First-principles data

Crystal	Symmetry	Case	Functional	Remark	Result	observed
SiC (carborundum)	P3m1	-	TPSS	doubtful: it includes the strain energy of another functional's geometry	relative energy vs. the sphalerite-type polymorph 0.40 meV atom⁻¹	-
LuYO3	P3m1	-	PET-OMAD-S (machine-learned potential)	without LO-TO splitting	highest Γ-point phonon frequency 486 cm^-1	-
B2NAs	P-4m2	under 9 GPa pressure	PBEsol	without LO-TO splitting	highest Γ-point phonon frequency 864 cm^-1	-
LaAuGe	P63mc	-	PBEsol	-	mass per unit volume 9.841 g cm⁻³; mean distance to the closest neighbouring atom 2.780 Å; a-axis length 4.477 Å; c 7.941 Å; mean bond length between the La site and its 14 nearest neighbours 3.364 Å	a = 4.462, c = 8.161 Å (diffraction)